Crystal  Symmetry  Case  lab value  Theory  Remark  Highest phonon wavenumber at q = 0 (without LO–TO splitting) [cm^-1]
TaAs  P-6m2  +3% biaxial strain in the (0001) plane, other dimensions held  TaAs (I41md): highest zone-centre phonon = 261 cm⁻¹ (at room temperature, by polarised Raman scattering, on a single crystal)  optB88-vdW  without LO-TO splitting  224
CdCl2  R-3m  -  -  PBE+D3(BJ)  without LO-TO splitting  224
trigonal GaIn3Se2S2  P3m1  -1% biaxial strain in the (0001) plane  -  PBE+D3(BJ)  without LO-TO splitting  291
rock salt HfC  -  -  -  RPBE  without LO-TO splitting  418
L12 Fe3Ge  -  -  -  PET-OMat-S (machine-learned potential)  without LO-TO splitting  283
1H-AlCaSi  -  +1.5% biaxial strain in the (0001) plane  -  PBE+rVV10L  without LO-TO splitting  418
Al2SeS  -  freestanding sheet  -  MACE-MPA-0 (machine-learned potential)  without LO-TO splitting  423
hexagonal WS2  P63/mmc  +1% biaxial strain in the (0001) plane  unstrained WS2 (P63/mmc): highest zone-centre phonon = 438.3 cm⁻¹ (powder, 300 K, infrared reflectance)  DFT (LDA)  without LO-TO splitting  438
trigonal Al6Pt3Co  P3m1  -  -  SevenNet-0 (machine-learned potential)  without LO-TO splitting  322
trigonal Te  P3121  -  highest zone-centre phonon = 141.2 cm⁻¹ (powder, Raman)  CHGNet 0.3.0 (machine-learned potential)  doubtful: it relaxed to a cell whose proportions differ from the given one's by over 8%; without LO-TO splitting  141
NiAs2  C2/c  +2% uniaxial strain along [001]  -  DFT-PBEsol  without LO-TO splitting  311
NaCl-type GaAs  -  on the lattice of AlAs  unstrained GaAs (F-43m): highest zone-centre phonon = 269.1 cm⁻¹ (polycrystal, 295 K, micro-Raman)  DFT-PBEsol  doubtful; without LO-TO splitting  149
tetragonal CuRuCo  I4mm  -  -  MACE-MPA-0 (machine-learned potential)  without LO-TO splitting  204
w-BN  P63mc  -1.5% uniaxial strain along [0001]  unstrained BN (hexagonal, AA' stacking, P63/mmc): highest zone-centre phonon = 1367 cm⁻¹ (infrared spectroscopy)  DFT (LDA)  without LO-TO splitting  1147
PdPtNi  P3m1  -  -  EAM (force field)  without LO-TO splitting  240
MoWSe4  -  freestanding sheet, +1.5% uniaxial strain in its plane, at right angles to a shortest lattice vector  -  DFT-PBE  without LO-TO splitting  331
MoWS2Se2  -  freestanding sheet, +3.2% uniaxial strain along a shortest lattice vector, other dimensions held  -  GFN1-xTB (tight binding)  without LO-TO splitting  385
RuIr  P4/mmm  +2.25% shear strain between [001] and [110]  -  revPBE  without LO-TO splitting  174
HfNI  -  freestanding sheet  -  PET-OMat-S+D3(BJ) (machine-learned potential)  without LO-TO splitting  643
CdZn4O5  R3m  -  -  SevenNet-0 (machine-learned potential)  without LO-TO splitting  547
trigonal HfSi3O8  P3  -  -  DFT-PBE  without LO-TO splitting  1191
trigonal VSi3C4  P3m1  -  -  PET-OMat-S (machine-learned potential)  without LO-TO splitting  834
trigonal Zn8S4Se3Te  P3m1  -  -  MACE-MPA-0 (machine-learned potential)  without LO-TO splitting  311
CdZnS2  P-4m2  -1% biaxial strain in the (110) plane  -  DFT-PBE  without LO-TO splitting  294
GeSe  -  freestanding sheet, +1.5% biaxial strain in its plane  -  RPBE  doubtful: it relaxed to a cell whose proportions differ from the given one's by over 8%; without LO-TO splitting  236
hexagonal SiSn  P63mc  -  -  DFT-PBE  without LO-TO splitting  335
γ-AgMgSb  -  +2.4% biaxial strain in the (001) plane  -  DFT-PBEsol  without LO-TO splitting  194
rhombohedral CuAuLi4Sb2  R3m  -  -  optB88-vdW  without LO-TO splitting  377
rock salt InAs  -  -0.8% biaxial strain in the (111) plane  unstrained InAs (zincblende, F-43m): highest zone-centre phonon = 217.4 cm⁻¹ (300 K, polarized micro-Raman)  DFT-PBEsol  without LO-TO splitting  127
orthorhombic VNb2TaO10  Amm2  -  -  PET-OMat-S (machine-learned potential)  without LO-TO splitting  957
WC-type TaC  -  -  -  DFT-PBE  without LO-TO splitting  502
defect chalcopyrite HgGa2S4  I-4  +1% uniaxial strain along [001]  -  DFT-PBEsol  without LO-TO splitting  359